Compound & Symmetry & System & Functional & Theoretical smallest direct gap [eV] & experiment \\
\hline
Li2GeO3 & Cmc21 & +1% biaxial strain in the (010) plane & HSE06@PBE & 5.392 & unstrained Li2GeO3 (Cmc21): optical gap 6.0 eV \\
SnGe$_{2}$SiO$_{8}$ & Cmm2, orthorhombic & - & vdW-DF-cx & 1.167 & - \\